Simulation summary

Experiment gives SiO2 (rutile type, P42/mnm) a bulk modulus of 313 GPa (single crystal, single-crystal XRD compression).
Q: What does DFT-r2SCAN give for pure-silica chabazite (SiO<sub>2</sub>) [R-3m, rhombohedral]?
A: The B<sub>0</sub> is 68 GPa.

Q: What does r2SCAN+rVV10 give for monoclinic C<sub>4</sub>H<sub>8</sub>CuN<sub>4</sub>O<sub>8</sub> [C2/c, monoclinic]?
A: The B<sub>0</sub> is 29 GPa.